Computed values

At the PBEsol level, cubic Ir<sub>7</sub>Cd in No. 225 (remark: without LO-TO splitting) shows a highest zone-center phonon of 236 cm-1.
According to PBEsol+DMFT, orthorhombic Pt<sub>3</sub>Fe<sub>3</sub>Cu<sub>2</sub> in No. 65 (on the lattice of Ni3Fe3Cu2) has a calculated band gap of 0.00 eV.
According to r2SCAN, monoclinic RbKCuP in No. 11 has an electron effective mass of 0.41 m_e.
At the AM05 level, chalcopyrite CdSnAs2 in I-42d (+3% biaxial strain in the (001) plane) shows an energy relative to the unstrained cell of 9.422 meV/atom and a mean in-plane stress, positive in tension of 1.864 GPa.
In the lab, unstrained NiPS3 (monoclinic layered honeycomb, C2/m) shows an ordered moment of 1.05 μB (for Ni, quoted from earlier experiment). According to LDA, NiPS3 in C2/m (+3% uniaxial strain along [100], other dimensions held) has a largest spin moment on one atom of 0.974 μB.
At the PET-MAD-S 1.6 (machine-learned potential) level, hexagonal ordered Ba<sub>0.5</sub>Sr<sub>0.5</sub>O in No. 187 (+1% uniaxial strain along [11-20]) shows a volume of 18.8 Å³/atom.
According to r2SCAN, tetragonal Pt<sub>5</sub>Cu in No. 123 has a volume of 14.7 Å³/atom.
According to r2SCAN, rhombohedral B<sub>5</sub>NAs<sub>2</sub>Sb<sub>2</sub> in No. 160 has a calculated band gap of 0.00 eV.
When NbO2 (I41/a) is measured, the band gap is 0.88 eV. At the HSE06 level, alpha-niobium(IV) oxide in No. 88 shows a calculated band gap of 1.51 eV.
According to SevenNet-l3i5 (machine-learned potential), Zn2Pb5S5Se2 in Cm (remark: without LO-TO splitting) has a highest zone-center phonon of 266 cm-1.
According to r2SCAN, tetragonal SbSO in No. 139 has a density of states within about 0.2 eV of the Fermi level of 0.064 states/eV per atom.
According to r²SCAN+rVV10, orthorhombic Ti<sub>12</sub>CO<sub>3</sub>N<sub>2</sub> in No. 35 has a volume of 12.3 Å³/atom.
At the LDA level, MnPt3Ni4 in P4/mmm (remark: not the ground state; doubtful: the cell isn't fully relaxed) shows a density of states within about 0.2 eV of the Fermi level of 1.521 states/eV per atom, a spin polarisation near the Fermi level of -13.84 %, a shear modulus (Hill average) of 97.92 GPa, a Young's modulus (Hill average) of 239.2 GPa, an elastic constant C11 of 255.4 GPa and an elastic constant C12 of 20.09 GPa.
At the PBEsol level, 2H-YCuO<sub>2</sub> (-1.5% biaxial strain in the (0001) plane) (remark: doubtful) shows a hole mass (harmonic mean over directions) of 1.643 m_e.
At the r2SCAN level, trigonal Zr<sub>3</sub>TaGe<sub>2</sub> in No. 164 shows a density of 8.792 g/cm³, a mean distance to the nearest neighbour of 2.797 Å, a lattice constant a of 4.785 Å, a lattice constant c of 5.715 Å and a mean distance from the Ge site to its 11 nearest neighbours of 2.973 Å.
At the PBEsol level, trigonal NbCo<sub>2</sub>NiSi<sub>5</sub> in No. 156 (on the lattice of HfCo2NiSi5) shows a calculated band gap of 0.00 eV.